Compound, Space group, Case, Theory, Remark, Result, lab value
berthierite (FeSb2S4), -, -, HSE, -, site-resolved spin magnetic moment of Fe 3.55 μB, -
orthorhombic GeS2, -, -, r²SCAN, -, cell volume per atom 26.9 A^3/atom, volume 24.82 Å³/atom (diffraction)
InAgCs2Cl6 double perovskite, -, -, r2SCAN+rVV10, -, cohesion energy 3.28 eV atom⁻¹, -
PbAlO(BO3), Pnma, -, SCAN, -, cell volume per atom 11.5 A^3/atom, volume 11.33 Å³/atom (diffraction)
Li2In2GeS6, Cc, -, rev-vdW-DF2, -, lattice constant a 12.244 Å; cell parameter along the b axis 7.096 Å; cell length c 12.215 Å; angle between the a and c axes 110.39 degrees, "a = 12.165, b = 7.084, c = 12.131 Å (single crystal, 296 K, single-crystal diffraction, on the paper's own axes)"
GdB6, "Pm-3m, #221", -, r2SCANh, -, bulk modulus 183 GPa, "bulk modulus 190 GPa (single crystal, 298 K, X-ray compression)"
gamma-PbCsI3, "Pnma, #62", at the r2SCAN+rVV10 geometry, G0W0 from PBE, -, computed Eg 2.83 eV, -
rhombohedral Bi2Se3, R-3m, -, vdW-DF2, -, lattice constant a 4.339 Å; cell length c 30.409 Å, "a = 4.14, c = 28.701 Å (rhombohedral, 300 K, hexagonal setting, powder XRD)"
wolframite-type MgMoO4, P2/c, on the r2SCAN+rVV10 structure, r²SCAN, "of the electrons alone, at long wavelengths", refr. index 2.12; Δn 0.261, "MgMoO4 (C2/m): refractive index 1.82 (powder, at 589 nm, least principal value, grain immersion in white light)"
chalcopyrite AlCuS2, -, -, rVV10, -, enthalpy of formation -0.88 eV atom⁻¹, -
gamma-Ge3N4, -, -, r2SCANh, -, computed Eg 3.43 eV, -
SnGa2GeS6, "Fdd2, #43", at the r2SCAN+rVV10 geometry, "G0W0 from r2SCAN, plus r2SCAN's shift by spin-orbit coupling", -, computed Eg (direct) 2.56 eV, -
half-Heusler CoZrSb, -, -, vdW-DF2, -, longitudinal elastic wave velocity 5.11 km/s; vT 2.90 km/s; θD 351 K, "longitudinal speed of sound 5.545 km/s (polycrystal, 96% dense, ultrasonic pulse-echo), transverse speed of sound 3.12 km/s (give or take 0.22, at room temperature, by ultrasonic pulse-echo, on a polycrystal), Debye temperature 392 K (polycrystal, from elastic constants, from speeds of sound)"
CaGa2O4, Pna21, -, r2SCAN+rVV10, -, lattice constant a 10.311 Å; cell parameter along the b axis 7.665 Å; cell length c 9.089 Å, "a = 10.189, b = 7.725, c = 9.032 Å (diffraction, on the paper's own axes)"
rock-salt YN, Fm-3m, -, LAK, -, cell volume per atom 15.0 A^3/atom, volume 14.50 Å³/atom (diffraction)
B1 AgCl, -, -, r²SCAN, -, static dielectric constant κ 11.0, static permittivity 11.1
Zr2Nd2O7, "Fd-3m, #227", -, r2SCAN+D4, -, lattice constant a 10.689 Å, a = 10.678 Å (pyrochlore)
zinc-blende ZnTe, -, -, AM05, -, cell volume per atom 28.3 A^3/atom, volume 28.22 Å³/atom (diffraction)
AlMnCu2 Heusler alloy, -, -, HSE06+D3, -, net spin moment 1.01 μB per atom, "saturation moment per atom 1.03 μB (L21, spontaneous magnetisation at 4.2 or 5 K)"
Bi4Ge3O12, I-43d, -, HSEsol, -, C33 124 GPa; C44 46.0 GPa; C66 46.0 GPa, "C44 43.6 GPa (single crystal, 298 K)"
Cs2AgBiBr6, Fm-3m, -, HSE06+D3, -, cell volume per atom 35.1 A^3/atom, -
monoclinic WMgO4, -, -, r2SCANh, without LO-TO splitting, highest phonon wavenumber at q = 0 (without LO–TO splitting) 938 cm⁻¹, highest zone-centre phonon 917 cm⁻¹ (Raman spectroscopy)
Cs3Bi2I6Cl3, P-3m1, -, r2SCAN-L, -, computed Eg 2.30 eV, optical gap 2.07 eV
pyrophanite (MnTiO3), R-3, -, DFT-LDA, -, lattice constant a 5.008 Å; cell length c 13.884 Å, "a = 5.14, c = 14.36 Å (E2_2 (ilmenite type))"
rock-salt NbN, -, -, PBE0, -, cell volume per atom 10.5 A^3/atom, volume 10.47 Å³/atom (diffraction)
Ba8Sn4S15, Pca21, -, GGA-PBEsol, -, lattice constant a 28.432 Å; cell parameter along the b axis 8.433 Å; cell length c 25.224 Å, -
NbS2Cl2, "C2/m, #12", -, rVV10, -, cell volume per atom 22.0 A^3/atom, volume 21.90 Å³/atom (diffraction)
coloradoite (HgTe), -, -, r²SCAN, -, bulk modulus 40 GPa, bulk modulus 47.59 GPa
Cs2CdGe3S8, P212121, -, SCAN, -, lattice constant a 7.470 Å; cell parameter along the b axis 12.833 Å; cell length c 17.183 Å, "a = 7.419, b = 12.51, c = 17.084 Å (293 K, diffraction, on the paper's own axes)"
1T-VSe2, -, -, vdW-DF-cx, -, site-resolved spin magnetic moment of V 0.34 μB, -
Pr2Te4O11, "C2/c, #15", -, MS2, -, cell volume per atom 15.5 A^3/atom, volume 15.30 Å³/atom (diffraction)
θ-Al13Fe4, "C2/m, #12", -, r²SCAN, -, lattice constant a 15.337 Å; cell parameter along the b axis 7.990 Å; cell length c 12.320 Å; angle between the a and c axes 107.78 degrees, "a = 15.495, b = 8.084, c = 12.491 Å (monoclinic, powder XRD, on the paper's own axes)"